DFT results

* AlAcLi2TeSe2S (P1): MACE-MPA-0 (machine-learned potential) atomic volume 24.9 Å^3/atom
* Sn3Zn4GeN8 (P1), pressure: 15 GPa: PET-OMat-S+D3(BJ) (machine-learned potential) (remark: without LO-TO splitting) highest-frequency Γ mode without LO–TO splitting 757 1/cm
* ZrTiTe4 (C2/m): HSE06+D3(BJ) calculated bandgap energy 0.00 eV
* InPO2S2 (P1): SevenNet-0 (machine-learned potential) frequency of the lowest Γ-point optical mode (negative values denote imaginary frequencies) 70.06 1/cm
* RbHS (I4/m): r2SCAN+D3(BJ) calculated bandgap energy 4.09 eV
* rubidium calcium magnesium antimonide Rb2CaMgSb2 (P-4m2): PET-OMAD-S (machine-learned potential) C44 8.86 GPa, ν_VRH 0.259, longitudinal sound velocity vl (polycrystalline) 3.111 km s⁻¹, transverse wave speed cT in a polycrystalline solid 1.774 km s⁻¹, θD from the mean sound velocity 177.5 K
* Mg4Rb2KCsP4 (I4mm): AM05 calculated lowest direct band-gap energy E_dir 1.641 eV
* scandium zirconium tin carbide ScZrSnC (P63mc): GGA-PBEsol atomic volume 17.6 Å^3/atom
* intermetallic La2Pt4ZnAg3 (C222), biaxial ε∥ = -1%, (100) plane: optB86b-vdW electronic DOS in a window of about ±0.2 eV centered on the Fermi energy 0.382 states/eV per atom
* AuGa2AlSb4 (C2/m): vdW-DF-C09 electronic DOS in a window of about ±0.2 eV centered on the Fermi energy 0.503 states/eV per atom
* BeMg4Se2Te3 (Imm2): r²SCAN (remark: doubtful) hole effective mass (harmonic mean over directions) 0.566 m_0
* intermetallic TaVNi6 (Cmmm), +3% strain along [100], no Poisson relaxation: r²SCAN electronic DOS in a window of about ±0.2 eV centered on the Fermi energy 0.537 states/eV per atom, E_strain 12.34 meV atom⁻¹, uniaxial stress (tension positive) 11.03 GPa
* ZnTiF6 (Fm-3m), -1.5% biaxial strain in the (001) plane: r²SCAN atomic volume 14.2 Å^3/atom
* magnesium manganese oxide Mg2Mn3O8 (P63mc): HSE (remark: doubtful: the cells may differ in a second way, such as a distortion that only some of them made, so their differences needn't come from the stated change) atomic volume 10.1 Å^3/atom
* La2RuAgC (P4/mmm): GGA-PBEsol atomic volume 21.6 Å^3/atom
* Ca2CuSnN (P4/mmm): r²SCAN E_form -0.51 eV per atom
* intermetallic Y4MoAl3 (I4/mmm), at the lattice parameters of Sc4MoAl3: GGA-PBEsol electronic DOS in a window of about ±0.2 eV centered on the Fermi energy 0.678 states/eV per atom
* strontium calcium tin oxide SrCaSn2O6 (Imm2): r2SCAN+D3(BJ) CBM effective mass 0.36 m_0
* HfCoNiSi2 (I-4m2): r²SCAN electronic DOS in a window of about ±0.2 eV centered on the Fermi energy 0.374 states/eV per atom, electron spin polarization in an energy window around EF 4.56 %, maximum spin magnetic moment on a single atom 0.931 Bohr magnetons
* Al2ZnCuAu2Hf2 (P-4m2): r²SCAN atomic volume 16.7 Å^3/atom
* barium lanthanum silicide BaLaSi2 (Cmcm): r²SCAN calculated bandgap energy 0.00 eV
* HgPb2CdS3Se (Pm): MACE-MPA-0 (machine-learned potential) E_form -0.41 eV per atom
* silver barium rhenium oxide AgBa2ReO6 (Fm-3m): DSH calculated lowest direct band-gap energy E_dir 3.105 eV
* indium aluminum phosphide InAlP2 (R3m): evGW0@r2SCAN calculated bandgap energy 2.05 eV; vs expt.: Al0.5In0.5P (alloy, F-43m): smallest direct gap = 2.69 eV (film, 5 K)